Computed values

| Compound | Symmetry | Case | observed | Functional | Remark | Result |
|---|---|---|---|---|---|---|
| AuAsO4 | C2/c, No. 15 | - | - | HSE06 | - | calculated minimum direct energy gap 3.723 eV |
| YSeI | Pmmn | on the lattice of YSI | - | HSE06+D3 | - | calculated minimum direct energy gap 3.020 eV |
| YVO4 | I4_1/amd, No. 141 | sheared by +4.5% between the [001] and [100] axes | unstrained YVO4 (zircon, I41/amd): band gap = 3.8 eV (single crystal, optical absorption and reflectance) | HSE06 | - | calculated minimum direct energy gap 4.572 eV; energy relative to the unstrained structure 4.198 meV/atom; τ 2.254 GPa |
| InNbO4 | P2/c | at 2 GPa | - | DD-RSH-CAM | - | calculated minimum direct energy gap 6.287 eV |
| Ba2InPO6 | Fm-3m, No. 225 | - | - | OFR2 | - | calculated minimum direct energy gap 0.639 eV |
| ThTeF2 | Pmmn, No. 59 | - | - | PBEsol | - | calculated minimum direct energy gap 1.216 eV |
| CuCNSe | P63mc | - | - | HSE06 | - | calculated minimum direct energy gap 3.154 eV |
| CuGaSe2 | P4_2/m, No. 84 | - | CuGaSe2 (chalcopyrite, I-42d): band gap = 1.65 eV (298 K) | HSE06 | - | calculated minimum direct energy gap 3.390 eV |
| ordered SrTe0.25Se0.75 | R-3m, No. 166 | lattice parameters set to Ba4TeSe3 values | - | TASK | - | calculated minimum direct energy gap 4.089 eV |
| InAl3P2Sb2 | Cm | +2% biaxial strain in the (001) plane, other dimensions held | - | GW (G₀W₀@r2SCAN) | - | calculated minimum direct energy gap 1.794 eV |
| InGaAl2P4 | Cm | -1.5% biaxial strain in the (001) plane | - | PBE0 | - | calculated minimum direct energy gap 3.168 eV |
| Sc3InN4 | Cmmm | - | - | HSE06 | - | calculated minimum direct energy gap 1.853 eV |
| SrZrN2 | P4/nmm, No. 129 | - | - | evGW0@r2SCAN | - | calculated minimum direct energy gap 2.395 eV |
| CsKNa2Te2 | P4mm | +1.2% biaxial strain in the (110) plane | - | PBEsol+SOC | - | calculated minimum direct energy gap 1.571 eV |
| NaCd2GaSe4 | I-4, No. 82 | - | - | PBEsol | - | calculated minimum direct energy gap 0.949 eV |
| AgTlTe | P4/nmm | - | - | r2SCAN | - | calculated minimum direct energy gap 1.256 eV |
| CuCd2GaSe4 | I-4, No. 82 | - | - | HSE12s | - | calculated minimum direct energy gap 1.456 eV; harmonic average of the effective mass of holes over crystal directions 0.304 m0; arithmetic mean of the Voigt and Reuss shear moduli 22.52 GPa; E_VRH 59.68 GPa; elastic stiffness c11 76.56 GPa; elastic stiffness c12 48.56 GPa |
| GaAl2PSb2 | P3m1, No. 156 | ε_biax = +2.4% in the (0001) plane | - | HSE06 | - | calculated minimum direct energy gap 0.181 eV |
| AuAsO2 | P2_1/m, No. 11 | ε_biax = -1.6% in the (001) plane | - | HSE06 | - | calculated minimum direct energy gap 2.737 eV |
| BeCd3Te3S | Cm, No. 8 | - | - | B3LYP | - | calculated minimum direct energy gap 2.139 eV |
| KCdSbCl6 | P312, No. 149 | - | - | PBEsol | - | calculated minimum direct energy gap 3.395 eV |
| Pb2HfSnO6 | R3 | - | - | B3LYP | - | calculated minimum direct energy gap 4.948 eV |
| BaTa2As2O11 | R-3m, No. 166 | (11-20) plane strained biaxially by +2.4%, remaining dimensions unchanged | - | CAM-B3LYP | - | calculated minimum direct energy gap 7.452 eV |
| LiCuHfBr6 | R3, No. 146 | sheared by +2.25% between the [1-100] and [0001] axes | - | HSE06+D3(BJ) | - | calculated minimum direct energy gap 3.559 eV; energy relative to the unstrained structure 0.268 meV/atom; τ 0.147 GPa |
| BaMgPF | P4/nmm | on the lattice of BaMgAsF | - | PBEsol | - | calculated minimum direct energy gap 1.702 eV |
| CdZn7Se2Te6 | Pmm2, No. 25 | (010) plane strained biaxially by +1.6%, remaining dimensions unchanged | - | PBEsol | - | calculated minimum direct energy gap 0.782 eV |
| B1 CdO | - | (001) plane strained biaxially by +1.6%, remaining dimensions unchanged | unstrained CdO (Fm-3m): smallest direct gap = 2.2 eV | HSE06 | doubtful | calculated minimum direct energy gap 2.038 eV |
| BeLiVO4 | I-4 | +2.25% biaxial strain in the (100) plane, other dimensions held | - | optB88-vdW | - | calculated minimum direct energy gap 3.467 eV |
| MgZn2S3 | P3m1, No. 156 | ε_biax = +1% in the (0001) plane | - | DD-r2SCANH | - | calculated minimum direct energy gap 4.074 eV |
| SnGeSi4 | P3m1, No. 156 | - | - | r2SCAN+rVV10 | - | calculated minimum direct energy gap 0.526 eV |
| Be2Cd2STe3 | P-4m2, No. 115 | - | - | DD-RSH-CAM | - | calculated minimum direct energy gap 2.046 eV |
| AgCuAl2Se4 | I-42m | - | - | HISS+SOC | - | calculated minimum direct energy gap 2.233 eV; harmonic average of the effective mass of holes over crystal directions 0.424 m0 |